Sn2NiPt (Pnnm, orthorhombic) by PBE → lattice constant a 5.277 Å, lattice constant b 7.072 Å, lattice constant c 4.148 Å, density 10.54 g/cm³, mean distance to the nearest neighbour 2.655 Å, shortest distance between two atoms 2.639 Å
NiCoSi2 (P2_1, monoclinic), (001) slab, film 4.4 angstroms in thickness by PBE → work function 4.71 eV
zircon-type ScAsO4 (I4_1/amd, tetragonal) by SevenNet-l3i5+D3(BJ) (machine-learned potential) → energy of formation -2.29 eV per atom
BiClF2 (P4/mmm, tetragonal) by PBE (remark: doubtful: the cell and its end members may not have kept one structure) → energy of mixing from BiF3 and BiCl3 in the Pm-3m structure -1.085 meV/atom
GaInS3 (R32, rhombohedral), (10-10) slab, film 3.7 angstroms in thickness by PBE → electron affinity 4.38 eV
ordered Ga0.5Al0.5N (P3m1, trigonal), (11-20) slab, film 9.5 angstroms in thickness by PBEsol → ionization potential 5.88 eV
WSiC2 (R3m), (11-20) surface, 9.3 Å film by PBE → mean distance to the nearest neighbour 1.905 Å, distance between the film's outermost nuclei 8.073 Å, shortest distance between two atoms 1.806 Å
zabuyelite (Li2CO3), (001) slab, film 11.5 angstroms in thickness by r²SCAN → electron affinity 0.66 eV
hcp Fe by PET-MAD-S 1.6 (machine-learned potential) → volume 9.8 Å³ per atom [experimental value: Fe (Im-3m): volume 11.78 Å³/atom (298 K, diffraction)]
Pt4Ru (I4/mmm, tetragonal), (110) slab, film 3.9 angstroms in thickness by PBE → density of states within about 0.2 eV of the Fermi level 1.508 states/eV per atom
TiRuO4 (Cmmm), (100) surface, 12.9 Å film by PBE → density of states within about 0.2 eV of the Fermi level 0.667 states/eV per atom
Ni2MnCl6 (C2/m, monoclinic), sheet, 2-layer stack by rev-vdW-DF2 → electron affinity 5.80 eV
TeSe5 (C2, monoclinic) by PBEsol+D3 → theoretical widest gap near the Fermi level 0.292 eV, theoretical gap between filled and empty levels 0.292 eV
InBiSb2Te6 (Cm, monoclinic), sheet, 2-layer stack by LDA → theoretical band gap 0.31 eV
NbS2 (P42/mnm), (100) surface, 12.0 Å film by LDA → work function 5.72 eV
ordered CuAl0.5Ga0.5O2 (P-3m1, trigonal), (11-20) slab, film 5.9 angstroms in thickness by PET-OMat-S+D3(BJ) (machine-learned potential) → surface energy 1.39 J/m²